(110)-oriented TiCo₂Al surface (P4/mmm), film thickness 4.2 Å by DFT (PBE) -> surface energy per unit area 1.88 J/m^2
LiCuIn₂Se₄ (I4̄) by RPBE+D3 -> calculated widest band gap in the vicinity of the Fermi level 0.506 eV, calculated HOMO-LUMO gap 0.506 eV; vs experimental value: LiCuIn2Se4 (alloy, I-42d): band gap = 1.5 eV
CuCrTe2 (P-4m2) by DFT-LDA -> calculated bandgap 0.00 eV
nonacobalt octasulfide (Co₉S₈) (Fm3̄m), nickel at the cobalt position (Ni_Co) (6-fold site), on 1 of 18 sublattice sites by r2SCAN meta-GGA -> ΔE_sub 0.24 eV
yttrium niobate (YNbO₄) (P2₁), (001) slab, film thickness 5.3 Å by DFT (PBE) (remark: doubtful: it includes the strain energy of another functional's geometry) -> surface energy per unit area 1.72 J/m^2
(100)-oriented Si₂CN₄ surface (Aea2), film thickness 13.8 Å by PET-OMat-S+D3(BJ) (machine-learned potential) -> surface energy per unit area 1.40 J/m^2
(001)-oriented δ′-dititanium nitride surface (I4₁/amd), film thickness 4.4 Å by DFT (PBE) -> electronic density of states near the Fermi level (within about 0.2 eV) 0.577 states/eV per atom
ScGa2AlN4 (P3m1), neutral Al-on-Ga antisite (site 1 of 2), 32-atom cell, from the pure elements by PET-OMat-S (machine-learned potential) -> E_f -1.81 eV